Formula, Symmetry, Case, Theory, Remark, Result, experiment
alpha-Sn, Fd-3m, at 3 GPa, CHGNet 0.3.0 (machine-learned potential), -, elastic tensor component C11 69.75 GPa; elastic tensor component C12 79.76 GPa; elastic tensor component C44 -10.42 GPa, "Sn (Fd-3m) at ambient pressure: C44 = 36.2 GPa (inelastic neutron scattering); Sn (diamond, Fd-3m) at ambient pressure: C12 = 29 GPa; Sn (gray tin, Fd-3m) at ambient pressure: C11 = 69 GPa (300 K)"
wurtzite BeTe, -, -, SCAN, doubtful: it includes the strain energy of another functional's geometry, formation energy per atom -0.4 eV/atom, -